First-principles data

When HfVCN (space group P4/nmm) is calculated with DFT (r2SCAN), the D_calc is 10.01 g cm⁻³, the energy relative to the most stable decomposition products is 77 meV/atom, the atomization energy per atom is 7.05 eV atom⁻¹ and the density of states at the Fermi level is 0.39 per eV per atom.
When BaAl3Ge (space group I4mm) is calculated with r2SCAN+rVV10, the D_calc is 4.23 g cm⁻³, the energy relative to the most stable decomposition products is 58 meV/atom, the atomization energy per atom is 3.84 eV atom⁻¹ and the density of states at the Fermi level is 0.48 per eV per atom.
When Fr₃AuSn₄ (space group P4̄m2) is calculated with hybrid DFT (HSE06), the calculated minimum direct band gap is 0.98 eV.
We ran DFT (r2SCAN) on RbBiO₃ (space group P3) and found that its mean atomic volume is 19 A^3/atom.
When PbFe₂O₄ (space group R3̄) is calculated with r2SCAN+U, the largest site-resolved magnetic moment is 3.60 Bohr magnetons, the magnetisation μ0M is 0.00 T and the energy advantage of parallel spin alignment over the best alternative arrangement is -316 meV per magnetic atom.
We ran DFT-PBE on spinel HgCr₂Se₄ and found that its net magnetization is 0.9 Bohr magnetons per atom. Experiment gives it a net moment of 0.857 μB/atom (give or take 0.1, at 2 K, by magnetometry, on a single crystal).
When MnP₄ (space group C2/c) is calculated with DFT (r2SCAN), the D_calc is 3.98 g cm⁻³, the energy relative to the most stable decomposition products is 23 meV/atom, the atomization energy per atom is 3.68 eV atom⁻¹ and the density of states at the Fermi level is 0.02 per eV per atom. Experiment gives MnP4 (monoclinic, eight-layer stacking variant, C2/c) a density of 4.09 g/cm³ (directly measured density).
When Zr₂RuI₂ (space group R3̄m) is calculated with r2SCAN+rVV10, the D_calc is 6.59 g cm⁻³, the atomization energy per atom is 5.01 eV atom⁻¹ and the density of states at the Fermi level is 0.27 per eV per atom.
When Li₂V(PO₄)F₂ (space group C2) is calculated with DFT (r2SCAN), the formation energy from the elements is -2.8 eV atom⁻¹.
We ran rev-vdW-DF2 on BaTeBr₆ (space group R3̄) and found that its formation energy from the elements is -1.0 eV atom⁻¹.
We ran DFT (r2SCAN) on RbV2HS2 (space group P4/mmm) and found that its formation energy from the elements is -1.1 eV atom⁻¹.
When YPaO4 (space group C2/m) is calculated with DD-r2SCANH with spin-orbit coupling, the calculated E_gap is 5.2 eV.
We ran RPBE on Li₂PtS₂ (space group Immm) (compare: mixture) and found that its volume calculated with the RPBE functional is 19.14 A^3/atom and its E_form (GGA-RPBE) is -0.853 eV atom⁻¹.
When NaAgPb2F6 (space group R3) is calculated with r2SCAN+rVV10, the net magnetization is 0.0 Bohr magnetons per atom.
We ran PBEsol+DMFT at 1200 K on CrRuSbO₆ (space group P4₂nm) (double counting: following, kelvin: 1200) and found that its proportion of states on the magnetic ions at the poorer edge of the DMFT band gap, defined as 0 if the gap is absent or set by a broad band is 77 %.
When Li₂MnSnO₄ (space group I4̄m2) is calculated with r2SCAN+U, the largest site-resolved magnetic moment is 4.17 Bohr magnetons, the magnetisation μ0M is 0.00 T and the energy advantage of parallel spin alignment over the best alternative arrangement is -37 meV per magnetic atom.
When SrAgSn (space group P6̄m2) is calculated with DFT (r2SCAN), the incompressibility is 44 GPa.
When ThMnGe (space group P4/nmm) is calculated with DFT (r2SCAN), the largest site-resolved magnetic moment is 3.71 Bohr magnetons, the magnetisation μ0M is 0.00 T, the Fermi-level spin polarization magnitude is 0.0 % and the energy advantage of parallel spin alignment over the best alternative arrangement is -141 meV per magnetic atom.
When CsIr₂GeSb (space group I4mm) is calculated with DFT (r2SCAN), the mean atomic volume is 27 A^3/atom.
We ran DFT (r2SCAN) on CuGa5S4 (space group I-4) and found that its incompressibility is 66 GPa.
We ran PBE0 on BeCO₃ (space group Pma2) and found that its calculated E_gap is 8.7 eV.
When LiMn(O₂)(PO₄) (space group C2/m) is calculated with r2SCAN+U, the net magnetization is 0.3 Bohr magnetons per atom.
We ran DFT-PBE on RuIr₃ (space group Pm3̄m) and found that its incompressibility is 342 GPa. As measured, Ir0.75Ru0.25 (alloy, Fm-3m) has a bulk modulus of 332 GPa (X-ray diffraction in a diamond anvil cell).
We ran DFT (r2SCAN) on Mn₃FeO₇(OH) (space group Pm) and found that its formation energy from the elements is -1.8 eV atom⁻¹.